Calculated properties

1. orthorhombic CsNaTiO₃ (cesium sodium titanium oxide) (space group Cmcm), H substitutional on O (H_O) (6-fold site), 1 in 18: r²SCAN calculated largest eigenvalue gap in the neighborhood of the Fermi level 3.434 eV, calculated highest occupied to lowest unoccupied eigenvalue gap 0.624 eV
2. CsNa2SbSe4 (space group I-42m), As substituting for Se, 1 in 16: LDA (remark: doubtful) calculated largest eigenvalue gap in the neighborhood of the Fermi level 0.875 eV
3. Cs2CaF4 (space group I4/mmm), Ba substituting for Cs, 1 in 10: HSE06 calculated largest eigenvalue gap in the neighborhood of the Fermi level 7.763 eV, calculated highest occupied to lowest unoccupied eigenvalue gap 0.000 eV
4. tausonite (SrTiO₃): HSE06 calculated largest eigenvalue gap in the neighborhood of the Fermi level 3.360 eV, calculated highest occupied to lowest unoccupied eigenvalue gap 3.360 eV; vs experiment: band gap 3.25 eV (cubic perovskite)
5. tetragonal YScAs₂O₈ (space group I4̄m2), neutral vacant As site (Va_As) (site 1 of 2), 36-atom cell: r2SCAN+rVV10 calculated largest eigenvalue gap in the neighborhood of the Fermi level 2.483 eV, calculated highest occupied to lowest unoccupied eigenvalue gap 0.000 eV
6. BiPO4 (space group Cmcm): r2SCAN+rVV10 calculated largest eigenvalue gap in the neighborhood of the Fermi level 4.383 eV, calculated highest occupied to lowest unoccupied eigenvalue gap 4.383 eV; vs experiment: BiPO4 (P21/c): band gap 4.49 eV (powder, diffuse reflectance)
7. rhombohedral CuInHf₂O₆ (copper indium hafnium oxide) (space group R3): HSE06+D3(BJ) calculated largest eigenvalue gap in the neighborhood of the Fermi level 2.907 eV, calculated highest occupied to lowest unoccupied eigenvalue gap 2.907 eV
8. monoclinic Rb₆AlSb₃ (rubidium aluminum antimonide) (space group P2₁/m): HISS calculated largest eigenvalue gap in the neighborhood of the Fermi level 1.064 eV, calculated highest occupied to lowest unoccupied eigenvalue gap 1.064 eV